Simulation summary

ordered Ga₀.₄Al₀.₆P [R3m]
functional: HSE06
computed lowest direct bandgap: 2.966 eV

NaLi₂H₃ [P-3m1], [11-20] axis strained uniaxially by -1%
functional: HSE06
computed lowest direct bandgap: 4.871 eV

Ni₃Zn₃Ge₂ [Pm]
functional: r²SCAN
remark: doubtful: it includes the strain energy of another functional's geometry
heat of formation: -0.09 eV/atom

NbRu₃O₈ [Cmmm], at p = 4 GPa
functional: r²SCAN
electronic DOS in a window of about ±0.4 eV centered on the Fermi energy: 0.486 states/eV per atom

Ge2SnTiO6 [P4/mmm]
functional: HSE06
computed band gap: 2.80 eV

ordered PbS₀.₅Se₀.₅ [P3m1]
functional: GLLB-SC
harmonic mean of the directional hole effective masses: 0.315 m_e

Pb₂HfSnO₆ [P4/mmm]
functional: GGA-PBEsol
crystal density: 9.801 g/cm3
average nearest-neighbor distance ⟨dNN⟩: 2.210 Å
lattice constant a: 5.770 Å
lattice constant c: 4.110 Å
average of the 6 shortest interatomic distances from the Sn site: 2.042 Å

CdSbGaS₄ [I-4]
functional: GGA-PBEsol
lattice constant a: 5.487 Å
lattice constant c: 11.40 Å
crystal density: 4.180 g/cm3
average nearest-neighbor distance ⟨dNN⟩: 2.378 Å

ordered SnS₀.₅Se₀.₂₅Te₀.₂₅ [Pm]
functional: rev-vdW-DF2
harmonic mean of the directional hole effective masses: 0.630 m_e

TiMo₃CN₃ [P3m1], under biaxial strain of -1.6% in the (0001) plane
functional: GGA-PBEsol
electronic DOS in a window of about ±0.2 eV centered on the Fermi energy: 0.287 states/eV per atom
ΔE vs. the undeformed cell: 12.30 meV atom⁻¹
average in-plane stress (tensile positive): -12.73 GPa

rhombohedral potassium niobium oxide, [11-20] axis strained uniaxially by -1.6%
functional: HSE06@PBE
computed band gap: 3.92 eV

Li₃Al₂Bi₂ [C2/m]
functional: LAK
electronic DOS in a window of about ±0.2 eV centered on the Fermi energy: 0.222 states/eV per atom

ordered MnS₀.₅Se₀.₅ [R-3m], biaxially strained by +3.6% in the (11-20) plane, cell otherwise fixed
functional: GGA-PBEsol
remark: not the ground state
electronic DOS in a window of about ±0.2 eV centered on the Fermi energy: 0.570 states/eV per atom
⟨vF⟩: 4.758 10⁵ m/s
spin polarization around the Fermi energy: -12.00 %
maximum local spin moment: 3.925 μB
ΔE vs. the undeformed cell: 17.85 meV atom⁻¹
average in-plane stress (tensile positive): 4.689 GPa

ZrNiGe2 [Immm]
functional: PET-OMat-S (machine-learned potential)
remark: without LO-TO splitting
highest optical phonon frequency at Γ: 291 1/cm

AlB₃As₄ [Imm2], at p = 1.5 GPa
functional: LDA
V/N: 15.1 Å^3/atom

Ru6Ge2Si [P-6], -1% biaxial strain in the (0001) plane
functional: PW91
V/N: 14.2 Å^3/atom

ZrPdS4 [P2/m]
functional: LDA
V/N: 18.6 Å^3/atom

Hf2Zr3N5 [R-3m], +3% biaxial strain in the (0001) plane
functional: PET-MAD-S 1.6 (machine-learned potential)
V/N: 12.4 Å^3/atom

hcp Ag [P63/mmc]
functional: GGA-PBE
lattice constant a: 2.931 Å
lattice constant c: 4.801 Å
crystal density: 10.03 g/cm3
average nearest-neighbor distance ⟨dNN⟩: 2.931 Å
minimum first-shell coordination distance d_min of Ag: 2.931 Å
maximum first-shell bond length around silver: 2.937 Å
measured: a = 2.93, c = 4.79 Å (diffraction); Ag (phase not stated): density 10.5 g/cm³ (293 K, cubic)

ordered SrSnSe₁.₅Te₁.₅ [Cm]
functional: GGA-PBEsol
heat of formation: -0.78 eV/atom

KLaZr₂O₆ [Pmma], under biaxial strain of +0.75% in the (001) plane
functional: CHGNet 0.3.0 (machine-learned potential)
ΔE vs. the undeformed cell: 1.025 meV atom⁻¹
average in-plane stress (tensile positive): 1.487 GPa

K₂PtC₂ [P-3m1]
functional: GW (G₀W₀@PBE)
computed band gap: 1.51 eV

cubic Ba2BiTaO6 [Fm-3m], +3% uniaxial strain along [111]
functional: GGA-PBEsol
lattice constant a: 8.592 Å
crystal density: 7.974 g/cm3
average nearest-neighbor distance ⟨dNN⟩: 2.209 Å
minimum first-shell coordination distance d_min of O: 1.984 Å
maximum first-shell bond length around oxygen: 1.984 Å
average lateral strain: -1.153 %

NbZrV₂Si₄ [Pmm2]
functional: r²SCAN
V/N: 15.1 Å^3/atom